We ran an estimate of Eu²⁺'s light (r²SCAN+U ΔSCF and a learned potential's force constants) on N₈O₆P₆Sr₃ (P3̄) and found that its estimated Stokes shift of Eu²⁺ is 0.38 eV and its estimated width of Eu²⁺'s emission band at 300 K is 260 meV.

We ran an estimate of Eu²⁺'s light (r²SCAN+U ΔSCF and a learned potential's force constants) on BaH₃Rb (R3̄) and found that its estimated Stokes shift of Eu²⁺ is 0.49 eV and its estimated width of Eu²⁺'s emission band at 300 K is 388 meV.

We ran an estimate of Eu²⁺'s light (r²SCAN+U ΔSCF and a learned potential's force constants) on BrHSr (P4/nmm) and found that its estimated Stokes shift of Eu²⁺ is 0.80 eV and its estimated width of Eu²⁺'s emission band at 300 K is 387 meV.

When K₂S₃Si (C2/m) is calculated with an estimate of the light of Eu²⁺ (r²SCAN+U ΔSCF and a learned potential's force constants for a structure that it relaxed and DFT didn't), the estimated Stokes shift of Eu²⁺ is 0.54 eV and the estimated width of Eu²⁺'s emission band at 300 K is 286 meV.

When Br₃RbSr (Pnma) is calculated with an estimate of Eu²⁺'s light (r²SCAN+U ΔSCF and a learned potential's force constants), the estimated Stokes shift of Eu²⁺ is 0.15 eV and the estimated width of Eu²⁺'s emission band at 300 K is 149 meV.

When fluorite-type BaBr2 (Fm-3m) is calculated with an estimate of Eu²⁺'s light (r²SCAN+U ΔSCF and a learned potential's force constants), the estimated Stokes shift of Eu²⁺ is 0.10 eV and the estimated width of Eu²⁺'s emission band at 300 K is 119 meV.

We ran an estimate of Eu²⁺'s light (r²SCAN+U ΔSCF and a learned potential's force constants) on Br₃LiSr (Pnma) and found that its estimated Stokes shift of Eu²⁺ is 0.15 eV and its estimated width of Eu²⁺'s emission band at 300 K is 148 meV.

We ran an estimate of Eu²⁺'s light (r²SCAN+U ΔSCF and a learned potential's force constants) on NaBaI3 (R-3) and found that its estimated Stokes shift of Eu²⁺ is 0.19 eV and its estimated width of Eu²⁺'s emission band at 300 K is 165 meV.